First-principles data

## Sr2InNbO6 in P21/c
r²SCAN0 results
unit-cell edge length a: 5.703 Å
b: 5.728 Å
c-axis lattice parameter: 9.886 Å
unit cell parameter beta: 125.31 deg
lab value: a = 5.733, b = 5.748 Å (X-ray powder diffraction, on the paper's own axes)

## AuCl3 in P21/c
SCAN results
unit-cell edge length a: 6.610 Å
b: 11.163 Å
c-axis lattice parameter: 6.458 Å
unit cell parameter beta: 113.55 deg
lab value: a = 6.57, b = 11.04, c = 6.44 Å (X-ray cell quoted from Acta Cryst. 11, on the paper's own axes)